Computed values

According to G0W0+BSE, Ti2SiO6 (space group C2, monoclinic) has a binding energy of the lowest direct exciton of 1.458 eV, an energy of the lowest bright exciton of 5.545 eV and a refractive index at 589 nm with excitons of 1.785.
At the r2SCAN level, Al3AsSb2 (space group P3m1, trigonal) ((0001) biaxial strain, ε = -2.4%) shows a calculated smallest direct gap of 0.944 eV.
According to r2SCAN, GaSiCN (space group P3m1, trigonal) has a density of 4.768 g/cm³, a mean distance to the nearest neighbour of 1.854 Å, a lattice constant a of 3.118 Å, a lattice constant c of 5.123 Å and a mean distance from the Ga site to its 4 nearest neighbours of 1.968 Å.
At the TM level, MgAgCu2 (space group P4/mmm, tetragonal) shows a density of states within about 0.2 eV of the Fermi level of 0.307 states/eV per atom and a mean Fermi velocity of 10.46 10⁵ m/s.
At the PBEsol level, BaCd2AgGe (space group I4mm, tetragonal) (remark: without LO-TO splitting) shows a top optical phonon of 178 cm⁻¹.
At the HSE06 level, BaZnGa3 (space group I4mm, tetragonal) shows an energy of formation of -0.42 eV per atom.
At the r2SCAN level, MgTiAuCu (space group F-43m, cubic) shows a volume of 15.8 Å³ per atom.
According to PBEsol, NbCoPb (space group F-43m, cubic) (in the unit cell of NbIrPb) has a net moment of 0.00 μB per atom.
According to PBEsol+DMFT, LaTiSi3 (space group P63/mmc) has a largest lasting moment of a d shell in the paramagnet of 0.080 μB, a largest instantaneous moment of a d shell of 1.609 μB and a mass enhancement of the quasiparticles of 1.082.
According to PBEsol, ruthenium diboride (RuB2) (space group Pmmn, orthorhombic) ((100) biaxial strain, ε = -0.5%) has a volume of 8.8 Å³ per atom. Experiment gives unstrained RuB2 (Pmmn) a volume of 8.97 Å³/atom (diffraction).
At the mBEEF level, RuAl2 (space group Fddd) (at 3 GPa) shows a calculated smallest direct gap of 1.288 eV.
According to r²SCAN+SOC, TiRhNi2 (space group I4/mmm, tetragonal) (at a pressure of 4.5 GPa) has a calculated band gap of 0.00 eV.